DFT results

Formula  Space group  System  Method  Remark  Highest zone-center phonon [cm-1]  observed
lonsdaleite silicon  -  -  LDA  without LO-TO splitting  508  highest zone-centre phonon 516 cm⁻¹ (4-layer polytype, powder, Raman at room temperature)
AuZnGa4  Pmn21  -  PET-OMat-S (machine-learned potential)  without LO-TO splitting  186  -
marcasite-type ruthenium diarsenide  Pnnm  uniaxially strained by -1.5% along [010]  PBE  without LO-TO splitting  299  -
AlGaMgO4  R3m  -  PBEsol  without LO-TO splitting  706  -